DFT results

[DFT-r2SCAN] In2Ti3VO9 (space group C2/m): largest local magnetic moment (spin contribution) = 1.000 Bohr magnetons
[DFT-PBE] AuCrS2 (space group R3m): largest local magnetic moment (spin contribution) = 2.862 Bohr magnetons
[PBE+U] CuFeZr2O6 (space group R3): largest local magnetic moment (spin contribution) = 4.159 Bohr magnetons
[optB86b-vdW+U] MnHg2Te3 (space group Cm), +4.5% shear, axes [010] and [001]: largest local magnetic moment (spin contribution) = 4.415 Bohr magnetons
[PBE+U] Gd2RhCuZn2 (space group Pnma): largest local magnetic moment (spin contribution) = 6.970 Bohr magnetons
[DFT-PBEsol] Mn2SSe (space group P-6m2), uniaxial [1-100] strain of +2%: largest local magnetic moment (spin contribution) = 3.700 Bohr magnetons, strain energy = 1.177 meV/atom, uniaxial tensile stress (negative in compression) = 1.462 GPa
[DFT-PBE] V2AlO4 (space group I41/amd), -0.5% (001) biaxial strain: largest local magnetic moment (spin contribution) = 1.626 Bohr magnetons, strain energy = 0.552 meV/atom, average in-plane normal stress (+ tensile, − compressive) = -1.764 GPa
[LDA (VWN)] CdCoO2 (space group Pmmm): largest local magnetic moment (spin contribution) = 2.436 Bohr magnetons
[DFT-PBEsol] YbMn2SbBi (space group P3m1), uniaxial [0001] strain of +0.8% (remark: 4f moments left out): largest local magnetic moment (spin contribution) = 3.726 Bohr magnetons, strain energy = 0.234 meV/atom, uniaxial tensile stress (negative in compression) = 0.374 GPa [lab value: unstrained YbMn2SbBi (alloy, P-3m1): ordered moment = 3.5 μB (for Mn, 2 K, neutron diffraction)]
[DFT (LDA)] EuZnSiSe4 (space group Ama2), +0.5% biaxial strain in the (010) plane: largest local magnetic moment (spin contribution) = 6.630 Bohr magnetons, strain energy = 0.217 meV/atom, average in-plane normal stress (+ tensile, − compressive) = 0.370 GPa
[PBE+U] NaLiCr3O7 (space group Pm): largest local magnetic moment (spin contribution) = 2.840 Bohr magnetons
[DFT-r2SCAN] NaCaCoF6 (space group C2/c): largest local magnetic moment (spin contribution) = 3.240 Bohr magnetons
[DFT-PBE] NiAs-type manganese selenide (space group P63/mmc), uniaxial [1-100] strain of -1%: largest local magnetic moment (spin contribution) = 4.042 Bohr magnetons, strain energy = 0.495 meV/atom, uniaxial tensile stress (negative in compression) = -0.714 GPa
[mBJ] Cu2FeGeS4 (space group Fmm2), +1.5% shear, axes [010] and [001]: largest local magnetic moment (spin contribution) = 3.338 Bohr magnetons [lab value: unstrained Cu2FeGeS4 (I-42m): ordered moment = 3.5 μB (for Fe, 4.2 K, powder neutron diffraction)]
[DFT-PBE] GdNbO4 (gadolinium niobate) (space group Cmmm): largest local magnetic moment (spin contribution) = 6.762 Bohr magnetons
[PBE+U] Eu2Mn9Ru3As7 (space group P-6): largest local magnetic moment (spin contribution) = 6.690 Bohr magnetons
[DFT-r2SCAN] LiFeOF2 (space group C2/c): largest local magnetic moment (spin contribution) = 4.200 Bohr magnetons
[r²SCAN+rVV10] MnBi2Se2Te2 (space group R3m), +2% (0001) biaxial strain: largest local magnetic moment (spin contribution) = 4.388 Bohr magnetons
[PBE+U] BaFePO5 (space group C2): largest local magnetic moment (spin contribution) = 4.160 Bohr magnetons
[PBE+U] La3Ni5SiO14 (space group P3): largest local magnetic moment (spin contribution) = 1.940 Bohr magnetons
[DFT-PBE] corundum V2O3 (space group R-3c): largest local magnetic moment (spin contribution) = 0.917 Bohr magnetons [lab value: ordered moment = 1.2 μB (for V)]
[DFT-HSE06] Sr2MnO4 (space group I4/mmm): largest local magnetic moment (spin contribution) = 2.553 Bohr magnetons [lab value: ordered moment = 2.42 μB (K2NiF4 type, for Mn, along c, neutron diffraction)]
[DFT-PBE] Mg4MnCdTl (space group P-1): largest local magnetic moment (spin contribution) = 3.770 Bohr magnetons
[DFT-r2SCAN] La4MnFe3O12 (space group P-1): largest local magnetic moment (spin contribution) = 4.010 Bohr magnetons